DFT results

tetragonal Ba2Au4Zn3Ga intermetallic (#115) by SCAN (remark: doubtful: it includes the strain energy of another functional's geometry) -> enthalpy of formation -0.6 eV per atom
MnFe2Co2 (Fmm2), +1.12% shear strain between [010] and [001] by PBEsol -> computed band gap 0.0 eV
hexagonal niobium titanium nitride (Nb2Ti3N5) (#187) by PET-OMat-S (machine-learned potential) -> cell volume per atom 10 A^3/atom
monoclinic benzene (C6H6) (P21/c), +1.5% biaxial strain in the (001) plane by r2SCAN+D3(BJ) -> computed direct band gap 4.601 eV
tetragonal Mg2Ti2Ir2InAl (#115), under biaxial strain of +1% in the (001) plane, other dimensions fixed by MVS -> hole effective mass m_h* harmonically averaged over directions 0.690 m_e, median optical transition energy 2.750 eV
alpha-MoB, uniaxially strained by -4.5% along [001] by optB88-vdW -> density of states N(E) averaged over approximately E_F ± 0.2 eV 0.337 states/eV per atom
ZrPdSi (Pnma) by r2SCAN -> cell length a 6.636 Å, unit-cell edge length b 3.900 Å, length of lattice vector c 7.612 Å, theoretical density 7.612 g/cm^3, average nearest-neighbor distance 2.577 Å, shortest center-to-vertex distance in the Zr coordination polyhedron 2.761 Å; vs expt.: a = 6.59, b = 3.89, c = 7.57 Å (quoted from experiment, on the paper's own axes)
orthorhombic Y2TaN3O (#71) by MACE-MPA-0 (machine-learned potential) (remark: without LO-TO splitting) -> highest optical phonon frequency at Γ 797 cm⁻¹